| formula | space group | theory | remark | top zone-centre optical mode [cm^-1] | measured |
|---|---|---|---|---|---|
| ThNAt | P4/nmm | rVV10 | without LO-TO splitting | 529 | - |
| magnesium platinum oxide MgPtO3 | R3c | DFT-PBEsol | without LO-TO splitting | 630 | - |
| intermetallic Sr2Au2Bi | Cmmm | DFT-PBEsol | without LO-TO splitting | 128 | - |
| V11Fe | Immm | SevenNet-l3i5 (machine-learned potential) | without LO-TO splitting | 236 | - |
| intermetallic SrSc2In3 | P4/mmm | DFT-PBEsol | without LO-TO splitting | 190 | - |
| intermetallic Ag6Al | R-3 | MACE-MPA-0 (machine-learned potential) | without LO-TO splitting | 171 | - |
| intermetallic LiTaCoGa | F-43m | DFT-PBEsol | without LO-TO splitting | 493 | - |
| lanthanum copper phosphide La2Cu6P3 | P-62m | DFT-PBEsol | without LO-TO splitting | 326 | - |
| intermetallic Sc2NiAl | P4/mmm | SevenNet-0 (machine-learned potential) | without LO-TO splitting | 213 | - |
| intermetallic Hf5Mn4Ru | P4/mmm | MACE-MPA-0 (machine-learned potential) | without LO-TO splitting | 222 | - |
| barium zinc germanide Ba3Zn4Ge2 | C2/m | DFT-PBEsol | without LO-TO splitting | 200 | - |
| intermetallic Y3Au2Ga | P4/mmm | PET-OMat-S (machine-learned potential) | without LO-TO splitting | 153 | - |
| Ga4AlAs3Sb2 | R3m | DFT-PBEsol | without LO-TO splitting | 360 | - |
| HfTlS2F | P21/m | SevenNet-l3i5 (machine-learned potential) | without LO-TO splitting | 515 | - |
| intermetallic Zr5Ru | C2/m | DFT-PBEsol | without LO-TO splitting | 205 | - |
| ordered Hg0.5Zn0.5S | Pmn21 | Stillinger-Weber (force field) | without LO-TO splitting | 451 | - |
| zirconium molybdenum germanide Zr2Mo3Ge4 | P21/c | DFT-PBEsol | without LO-TO splitting | 302 | - |
| intermetallic CaPtGa2 | Cmcm | PET-OMAD-S (machine-learned potential) | without LO-TO splitting | 229 | - |
| intermetallic AgInSn | R3m | DFT-PBEsol | without LO-TO splitting | 126 | - |
| Y2AuSi2 | P4/mbm | DFT-PBEsol | without LO-TO splitting | 381 | - |
| intermetallic Mn2Fe5Co | P-6m2 | MEAM (force field) | without LO-TO splitting | 291 | - |
| intermetallic Ca2ZnGa6 | C2/m | MACE-MPA-0 (machine-learned potential) | without LO-TO splitting | 196 | - |
| LuCa2SbO6 | R-3 | MACE-MPA-0 (machine-learned potential) | without LO-TO splitting | 711 | - |
| scandium bismuth telluride Sc2BiTe | R-3m | PET-MAD-S 1.6 (machine-learned potential) | without LO-TO splitting | 190 | - |
| zinc vanadium oxide ZnV2O6 | Amm2 | DFT-r2SCAN | without LO-TO splitting | 1078 | ZnV2O6 (C2/m): highest zone-centre phonon = 914 cm⁻¹ (powder, Raman) |
| intermetallic PtAg3 | C2/m | EAM (force field) | without LO-TO splitting | 195 | - |
| VTi2Si2Ge | Cmmm | PET-OMat-S (machine-learned potential) | without LO-TO splitting | 383 | - |
| CoPt2Cu | R-3m | PET-OMat-S (machine-learned potential) | without LO-TO splitting | 236 | - |
| Sr2AgBi | Fm-3m | MACE-MPA-0 (machine-learned potential) | without LO-TO splitting | 100 | - |
| intermetallic Ag13In2 | P-1 | DFT-PBEsol | without LO-TO splitting | 162 | - |
| intermetallic Ni3InBi | P-6m2 | PET-OMat-S (machine-learned potential) | without LO-TO splitting | 238 | - |
| intermetallic Pt2NiCu9 | P-3m1 | EAM (force field) | without LO-TO splitting | 288 | - |